Simulation summary

tetragonal Cu2CdGeTe4 in I-42m, tetragonal, +4.5% shear, axes [110] and [001] by CAM-B3LYP => calculated energy gap 2.78 eV
monoclinic HfCl4 in P2/c, monoclinic, biaxial ε∥ = +1%, (001) plane by HSE06@PBE => calculated energy gap 5.43 eV
orthorhombic CuBrI in Cmc21, orthorhombic, at p = 4 GPa by r²SCAN+D3(BJ) => calculated energy gap 0.00 eV
chalcopyrite CuTlTe2 by HSE06 => calculated energy gap 0.00 eV [experiment: CuTlTe2 (phase not stated): band gap 0.9 eV]
monoclinic ordered Ba2Sn0.5Ge0.5Bi2 in Cm, monoclinic, biaxial ε∥ = -1.2%, (010) plane by HSE06 => calculated energy gap 0.00 eV
tetragonal Fe2Co2Al3Si in P4/mmm, tetragonal by PBEsol => calculated energy gap 0.00 eV
orthorhombic Li2O in Pnma, orthorhombic, +3% (100) biaxial strain, out-of-plane dimension fixed by MN15 => calculated energy gap 8.58 eV [experiment: unstrained Li2O (Fm-3m): band gap 8.0 eV (single crystal)]
Cs2PbTe2 in Ibam, +2.4% biaxial strain in the (001) plane, other dimensions held by PBEsol+D3(BJ) => calculated energy gap 1.63 eV
ordered Hf0.25Zr0.25Ti0.5Se2, two-dimensional crystal, +1% in-plane uniaxial strain perpendicular to the shortest lattice vector by PBEsol => calculated energy gap 0.00 eV
tetragonal CuSiP2 in I-42d, tetragonal by optB88-vdW => calculated energy gap 0.00 eV
monoclinic C4H7BrClNS2 in Cc, monoclinic, at p = 0.5 GPa by B3LYP => calculated energy gap 3.89 eV
tetragonal Mn5Ge3 in I4/mcm, tetragonal by r2SCAN => calculated energy gap 0.00 eV [experiment: Mn5Ge3 (P63/mcm): band gap 0 eV (metallic, no gap)]
trigonal ordered Cs0.5K0.5Te0.5Se0.5 in P3m1, trigonal, -1.2% uniaxial strain parallel to [11-20] by PBEsol0 => calculated energy gap 2.08 eV
orthorhombic WAs in Cmcm, orthorhombic, biaxial ε∥ = -1.5%, (001) plane by PBEsol => calculated energy gap 0.00 eV
hexagonal Nb4InSnC2 in P-6m2, hexagonal by HSE06 => calculated energy gap 0.00 eV
trigonal PdAuIn2 in P-3m1, trigonal by HSE12s => calculated energy gap 0.00 eV
NbAg3 in P4/nmm by MS-B86bl => calculated energy gap 0.00 eV
CoCu5Pd3 in Imm2 by PBEsol => calculated energy gap 0.00 eV
rhombohedral PbSi6C3 in R3m, rhombohedral by r²SCAN+rVV10 => calculated energy gap 0.00 eV
monoclinic Ba4Zn2PNAs2 in Pm, monoclinic by evGW0@PBEsol (remark: doubtful: the step to a band edge, which was taken from another method's bands, may not hold here) => calculated energy gap 1.13 eV
trigonal CsRbMgFeH6 in P3m1, trigonal by LMBJ => calculated energy gap 3.30 eV
trigonal CoCu in P-3m1, trigonal, at p = 5 GPa by MVS => calculated energy gap 0.00 eV
MnP-type ZrTe, at p = 3 GPa by LAK => calculated energy gap 0.00 eV
monoclinic Cu2SiTe3 in Cc, monoclinic by r²SCANh => calculated energy gap 1.01 eV
SrCaO4 in C2/m by HSE06 => calculated energy gap 4.30 eV
monoclinic Ag2Cr2SnS6 in C2/m, monoclinic, C2/m configuration, 33% heteroatomic pairs by PBEsol+DMFT (remark: doubtful: the cells may differ in a second way, such as a distortion that only some of them made, so their differences needn't come from the stated change) => calculated energy gap 1.19 eV
orthorhombic MgRuCuZn in Pmmm, orthorhombic, biaxial ε∥ = +1.2%, (001) plane by LDA => calculated energy gap 0.00 eV
rhombohedral Ti5Si in R32, rhombohedral, at p = 2.5 GPa by PBEsol => calculated energy gap 0.00 eV
rhombohedral PdNi3GeSi3 in R3, rhombohedral by N12 => calculated energy gap 0.00 eV
rhombohedral TaPd2Au in R-3m, rhombohedral by OFR2 => calculated energy gap 0.00 eV
orthorhombic C2N2S3 in Pnma, orthorhombic by PBEsol+D3(BJ) => calculated energy gap 2.59 eV
cubic ordered Mg2Si0.5Ge0.5O4 in F-43m, cubic, +1.5% (001) biaxial strain, out-of-plane dimension fixed by PBEsol => calculated energy gap 3.63 eV